When Zn8Ta7NbO28 in Cm is calculated with r2SCANh, the volume is 13.4 Å³ per atom. We ran r2SCAN meta-GGA on CuAu I and found that its volume is 14.5 Å³ per atom. Experiment gives CuAu (P4/mmm) a volume of 14.39 Å³/atom (diffraction). When defect chalcopyrite mercury indium selenide is calculated with r2SCAN+rVV10, the volume is 28.6 Å³ per atom. In experiments on it, the volume is 28.00 Å³/atom (diffraction). When Sr4CaPd2Sb in I4/mcm (no spin) is calculated with r2SCAN meta-GGA, the volume is 32.4 Å³ per atom. When silicon monoselenide in I4_1/amd, #141 is calculated with HSE06 hybrid DFT, the volume is 31.9 Å³ per atom. We ran r2SCAN meta-GGA on cubic BaSnO3 in Pm-3m and found that its volume is 14.1 Å³ per atom. When it is measured, the volume is 13.87 Å³/atom (diffraction). When Pd5Ga2 in Pnma (no spin) is calculated with r2SCAN meta-GGA, the volume is 14.7 Å³ per atom. Experimentally, Pd5Ga2 (Pnma) has a volume of 14.69 Å³/atom (diffraction). We ran HSE06 hybrid DFT on hexavanadium tridecaoxide in C2/m, #12 and found that its volume is 11.4 Å³ per atom. Experiment gives it a volume of 11.49 Å³/atom (diffraction). We ran r2SCANh on Ba24Ge7WO40 in I-4m2 and found that its volume is 17.4 Å³ per atom. We ran r2SCAN+rVV10 on HfZr2N4 in Cmcm, #63 and found that its volume is 12.1 Å³ per atom. When rubidium arsenide in P6_3/mmc, #194 is calculated with optB86b-vdW, the volume is 41.9 Å³ per atom. We ran r2SCANh on TiSn24Ge7O40 in P1, #1 and found that its volume is 16.5 Å³ per atom. When Hf3Zr6N in Cmc2_1, #36 is calculated with r2SCAN meta-GGA, the volume is 21.1 Å³ per atom. We ran r2SCAN+rVV10 on La9Bi5O5 in P4/n, #85 and found that its volume is 27.4 Å³ per atom. We ran r2SCAN meta-GGA on Cu7Sn4ReSe4S8 in P1, #1 and found that its volume is 21.6 Å³ per atom. We ran HSE06 hybrid DFT on AgMgInSe3 in Cm, #8 and found that its volume is 27.7 Å³ per atom. When NiAl2 in I4/mmm, #139 is calculated with r2SCAN meta-GGA, the volume is 14.9 Å³ per atom. We ran r2SCAN meta-GGA on Y6Al2SiS14 in P3, #143 and found that its volume is 21.0 Å³ per atom. We ran r2SCAN+rVV10 on AgCuAl2O4 in P-6m2, #187 and found that its volume is 10.4 Å³ per atom. We ran r2SCAN meta-GGA on LaRh2B2 in Fddd, #70 and found that its volume is 15.1 Å³ per atom. When Sc4RhIn3 in P4/mmm, #123 is calculated with revTPSS, the volume is 20.4 Å³ per atom. We ran r2SCAN meta-GGA on MgNi47Cu16 in I4/mmm, #139 and found that its volume is 10.8 Å³ per atom. When wurtzite indium(III) arsenide in P6_3mc, #186 is calculated with r2SCAN+rVV10, the volume is 28.1 Å³ per atom. Experimentally, InAs (F-43m) has a volume of 27.79 Å³/atom (diffraction). We ran r2SCAN meta-GGA on Cs12FeIr3F28 in Immm and found that its volume is 20.6 Å³ per atom.